Simulation summary

AcLaLi4K2As4 [#12], under biaxial strain of +1% in the (001) plane by DFT (PBEsol) -> lowest optical-branch frequency at the BZ center (negative for an imaginary mode) 65.79 cm-1
LaPd2Pt2Ag [Imm2] by r²SCAN+SOC -> volume 18.4 Å³ per atom
Co2IrZn [P4/mmm] by r2SCAN meta-GGA -> volume 12.6 Å³ per atom
TiHfN2O [#107] by r2SCAN meta-GGA (remark: doubtful) -> hole effective mass mh* harmonically averaged over directions 0.553 m_0
Fe2Sr2OS2Cl2 [#139], +1% axial strain in the [001] direction by v2-sregTM -> DOS near EF (about ±0.2 eV) 0.462 states/eV per atom, spin polarization around the Fermi energy -46.84 %, maximum spin magnetic moment on a single atom 3.506 μ_B
SbAsO4 [#109], lattice fixed to that of RuAsO4 by PET-OMat-S (machine-learned potential) (remark: without LO-TO splitting) -> top zone-centre optical mode 875 cm-1
potassium hexafluorotantalate (KTaF6) [#132], lattice fixed to that of AgTaF6 by evGW0@PBEsol -> computed minimum vertical band gap 11.65 eV
SiGeS2Se2 [#164] by vdW-DF2 (remark: without LO-TO splitting) -> top zone-centre optical mode 471 cm-1
ZnHg3Se2Te2 [#38] by WC -> computed Eg 0.00 eV
strontium gold zinc silicide Sr2Au2ZnSi5 [#38], -0.5% axial strain in the [100] direction by DFT (PBEsol) -> lowest optical-branch frequency at the BZ center (negative for an imaginary mode) 68.50 cm-1
CuAu-ordered CuInTe2 [P-4m2] by MS0 -> volume 29.7 Å³ per atom [experimental value: CuInTe2 (I-42d): volume 29.33 Å³/atom (diffraction)]
WTa2V3C3 [P3m1] by PET-OMat-S (machine-learned potential) -> lowest optical-branch frequency at the BZ center (negative for an imaginary mode) 50.48 cm-1
Rb2LaAgI6 [P-3m1] by DFT (PBEsol) -> conduction-band effective mass 0.61 m_0
DySc4 [I4/mmm] by PBEsol+SOC -> computed Eg 0.00 eV
molybdenum mononitride (MoN) [#194] by vdW-DF3-opt1 (remark: without LO-TO splitting) -> top zone-centre optical mode 603 cm-1
LiScAgAl [F-43m] by DFT-LDA -> arithmetic mean of the Voigt and Reuss shear moduli 58.27 GPa, VRH-averaged elastic modulus E 143.9 GPa, elastic stiffness coefficient c11 133.5 GPa, elastic stiffness coefficient c12 68.78 GPa, elastic stiffness coefficient c44 86.36 GPa, isotropic Poisson ratio (VRH) 0.235